Simulation summary

* ε-Ag$_{3}$Sn (No. 59), +1.6% biaxial strain in the (001) plane, other dimensions held: PET-OMAD-S (machine-learned potential) ΔE vs. the undeformed cell 5.196 meV/atom, avg. in-plane stress (+ = tension) 2.719 GPa
* SbGaAl6N8 (Pm): r2SCAN+rVV10 D(E) averaged from about 0.4 eV below to about 0.4 eV above E$_{F}$ 0.061 states/eV per atom
* manganese(II) sulfide (No. 194), -1.2% uniaxial strain along [0001]: GGA-PBE volume 16.0 Å3/atom [experiment: unstrained MnS (F-43m): volume = 21.95 Å³/atom (diffraction)]
* TaMo$_{3}$SeTe$_{7}$ (No. 156): rev-vdW-DF2 E$_{f}$ -0.30 eV/atom
* In4Ga2P3As3 (Cm), +2% uniaxial strain along [001]: r²SCAN a 13.72 Å, lattice parameter b 4.104 Å, lattice constant c 11.97 Å, ρ 5.020 g/cm³, nearest-neighbor distance averaged over all atoms 2.467 Å, shortest P–neighbor distance in the first coordination shell 2.368 Å
* cubic Laves phase HfZn$_{2}$: r²SCAN D(E) averaged from about 0.2 eV below to about 0.2 eV above E$_{F}$ 1.036 states/eV per atom, G$_{VRH}$ 68.16 GPa, E$_{VRH}$ 172.5 GPa, c$_{11}$ 212.7 GPa, c$_{12}$ 77.31 GPa, c$_{44}$ 68.47 GPa
* gallium antimonide: PET-OMAD-S (machine-learned potential) G$_{VRH}$ 26.04 GPa, E$_{VRH}$ 66.15 GPa, c$_{11}$ 70.71 GPa, c$_{12}$ 36.60 GPa, c$_{44}$ 34.59 GPa, isotropic Poisson ratio (VRH) 0.270 [experiment: shear modulus = 35.4 GPa (zincblende, isotropic polycrystal average), Young's modulus = 85 GPa (polycrystal, 298 K), C11 = 88.34 GPa (cubic), C12 = 40.23 GPa (single crystal, 300 K), C44 = 43.16 GPa (298 K, ultrasonic wave velocities), Poisson's ratio = 0.248 (isotropic average of measured elastic constants)]
* Zn$_{6}$WO$_{8}$ (No. 225): SevenNet-l3i5 (machine-learned potential) (remark: without LO-TO splitting) highest-frequency Γ mode without LO–TO splitting 614 cm-1
* cobalt antimony sulfide (No. 198): GW (G₀W₀@PBE) calculated energy gap 0.88 eV [experiment: CoSbS (Pbca): band gap = 0.62 eV (single crystal, 10 K, absorption edge in optical conductivity)]
* Sc$_{4}$InBN$_{6}$ (No. 156): r2SCAN+rVV10 volume 13.3 Å3/atom
* B$_{2}$AlSb$_{3}$ (No. 44): r²SCAN incompressibility 82 GPa
* InGa$_{3}$Al$_{2}$N$_{6}$ (No. 8): MACE-MPA-0 (machine-learned potential) E$_{f}$ -0.72 eV/atom